DFT results

GaAlN₂ (112̄0) (P3m1, no. 156) (d_slab = 9.4 Å) was studied in HSE06@PBE, where its electron affinity χ equals 3.08 eV.

A sheet of VS2 (P63/mmc) (4 layers) was studied in DFT-LDA (remark: doubtful), where its vacuum work function equals 6.33 eV.

Within DFT-LDA, the (001) surface of ScAg2 (I4/mmm) (17.9 Å film) is found to have an electronic DOS in a window of about ±0.2 eV centered on the Fermi energy of 0.663 states/eV per atom.

Within DFT-LDA, Sn substituting for Al (site 1 of 3) in CoAl6 (R-3m) (1 in 24) is found to have a lattice constant a of 2.825 angstrom, a lattice parameter c of 45.49 angstrom, an average nearest-neighbor distance at the 3-coordinate dopant site of 2.525 angstrom and a volumetric strain based on volume per atom of 2.227 %.

In experiments on VO2 (P21/c), the work function is 4.81 eV. Within DFT (PBE), the (001) facet of vanadium dioxide(R) (d_slab = 4.3 Å) is found to have a vacuum work function of 4.94 eV.

Within DFT (PBE), the (101̄0) facet of breithauptite (nickel antimonide) (P6₃/mmc, no. 194) (d_slab = 10.3 Å) is found to have an E_surf of 0.79 J m-2.

A neutral Fe vacancy in BaFe2Al9 (P6/mmm) (24-atom cell, from the pure elements) was studied in revTPSS (remark: doubtful: it includes the strain energy of another functional's geometry), where its defect formation enthalpy ΔH_f equals 1.34 eV.

Within PET-OMat-S+D3(BJ) (machine-learned potential), a neutral Se vacancy defect in 2H-tungsten diselenide (P6₃/mmc, no. 194) (Se-rich environment, 24 atoms per supercell) is found to have a defect formation enthalpy ΔH_f of 3.43 eV.

A neutral Te vacancy defect in BeTeO₄ (I4̄, no. 82) (30-atom supercell) was studied in PBEsol+D3(BJ), where its calculated E_gap (HOMO-LUMO) equals 1.035 eV.

Within rev-vdW-DF2, Bi substituting for Mo in WMoSe3Te (P3m1) (1 in 4) is found to have a lattice constant a of 3.402 angstrom, a lattice parameter c of 13.55 angstrom, an average nearest-neighbor distance at the 6-coordinate dopant site of 2.924 angstrom and a volumetric strain based on volume per atom of 4.269 %.

ScTaB₂ (100) (Pmn2₁, no. 31) (d_slab = 9.4 Å) was studied in DFT (PBEsol), where its electronic DOS in a window of about ±0.2 eV centered on the Fermi energy equals 0.547 states/eV per atom.

S substituting for Br in Rb3Cl2Br (P-6m2) (1 in 4) was studied in DFT-LDA (remark: doubtful: it includes the strain energy of another functional's geometry), where its substitution energy E_sub equals 3.42 eV.

Within DFT (PBEsol), dhcp aluminum (0001) (P6₃/mmc, no. 194) (d_slab = 16.6 Å) is found to have an electronic DOS in a window of about ±0.2 eV centered on the Fermi energy of 0.423 states/eV per atom.

Within DFT-LDA, Nb₂W₂S₅Se₃ (P3m1, no. 156) is found to have an electronic DOS in a window of about ±0.4 eV centered on the Fermi energy of 0.372 states/eV per atom.

The (001) surface of rock-salt InN (Fm-3m) (11.8 Å film) was studied in PET-OMat-S (machine-learned potential), where its E_surf equals 0.67 J m-2.

InGa4Al3As8 (Pm) was studied in DFT (PBE) (remark: doubtful: it includes the strain energy of another functional's geometry), where its formation enthalpy equals -0.37 eV per atom.

AlBN₂ (112̄0) (R3m, no. 160) (d_slab = 11.4 Å) was studied in DFT (r2SCAN) (remark: doubtful: the cells may differ in a second way, such as a distortion that only some of them made, so their differences needn't come from the stated change), where its electron affinity χ equals 2.12 eV.

A 2D sheet of skippenite (Bi₂Se₂Te) (1 ML) was studied in DFT (PBE) (remark: doubtful: it includes the strain energy of another functional's geometry), where its formation enthalpy equals -0.30 eV per atom.

Within DFT (PBEsol), an As substitutional on S in a sheet of gallium(II) sulfide (1/18 substitution) is found to have a lattice constant a of 3.624 angstrom, a separation of the outermost nuclei along the surface normal of 4.695 angstrom, an average nearest-neighbor distance at the 3-coordinate dopant site of 2.395 angstrom and a relative change in area per atom of 1.627 %.

A Hg substitutional on In (site 2 of 2) in In₂ScGaO₆ (R3, no. 146) (1/8 substitution) was studied in SevenNet-l3i5+D3(BJ) (machine-learned potential), where its substitution energy E_sub equals 3.73 eV.

Within hybrid DFT (HSE06), the (11-20) surface of PbCdSeTe (R3m) (6.4 Å film) is found to have a calculated E_g^dir of 2.453 eV.

Zr₂CN (P4/mmm, no. 123) was studied in DFT (PBEsol), where its lattice constant a equals 3.262 angstrom and its lattice parameter c equals 4.605 angstrom.

CoAgCu₃ (010) (Imm2, no. 44) (d_slab = 3.6 Å) was studied in DFT (PBEsol), where its magnetic moment equals 0.36 μB/atom.

Within DFT (r2SCAN), a neutral P-on-In antisite (next to 3 N and 1 P) in In2NP (P3m1) (36-atom cell) is found to have an electronic DOS in a window of about ±0.4 eV centered on the Fermi energy of 0.123 states/eV per atom.

Within DFT (r2SCAN), Sr substituting for Ba in Ba2HfZrO6 (P4/mmm) (1 in 6) is found to have a lattice constant a of 4.175 angstrom, a lattice parameter c of 8.352 angstrom, an average nearest-neighbor distance at the 12-coordinate dopant site of 2.930 angstrom and a volumetric strain based on volume per atom of -0.671 %.

Ta₂BP (R3̄m, no. 166) was studied in SevenNet-l3i5 (machine-learned potential), where its Voigt–Reuss–Hill shear modulus equals 69.14 GPa, its Young's modulus (Voigt–Reuss–Hill average) equals 185.3 GPa, its elastic stiffness constant C11 equals 284.4 GPa, its elastic stiffness constant C12 equals 118.7 GPa, its elastic stiffness constant C13 equals 173.7 GPa and its elastic stiffness constant C33 equals 234.0 GPa.

Within DFT (PBE), a neutral N vacancy defect in TaMoN₂ (P3̄m1, no. 164) (36 atoms per supercell, pure elements as reference) (remark: doubtful: it includes the strain energy of another functional's geometry) is found to have a defect formation enthalpy ΔH_f of 2.61 eV.

Within DFT (PBE), HfZrGe2O8 (Pm) is found to have a mean Ge–neighbor distance (5 nearest neighbors) of 1.864 angstrom.

Within DFT (PBE), a neutral Zn vacancy defect in Zn₂SSe (P4̄m2, no. 115) (32-atom supercell) (remark: doubtful: the moment doesn't fit the electron count, so bands are partly filled on this k-mesh) is found to have a calculated widest gap in the density of states around E_F of 1.500 eV and a calculated E_gap (HOMO-LUMO) of 0.000 eV.

In the lab, GaAlO3 (alloy, R-3c) shows a band gap of 6.45 eV (film, XPS energy-loss onset). monoclinic GaAlO₃ (100) (d_slab = 5.8 Å) was studied in DFT (PBEsol), where its calculated E_g^dir equals 3.095 eV.

Within LDA+U, ilmenite-type cobalt titanate (0001) (d_slab = 14.0 Å) is found to have a max. atomic spin moment m_s of 2.661 μB.

Cd4Zn4Se3Te5 (Pm) was studied in MACE-MPA-0 (machine-learned potential), where its Voigt–Reuss–Hill shear modulus equals 16.82 GPa, its Young's modulus (Voigt–Reuss–Hill average) equals 44.57 GPa and its polycrystalline Poisson's ratio ν (Hill average) equals 0.325.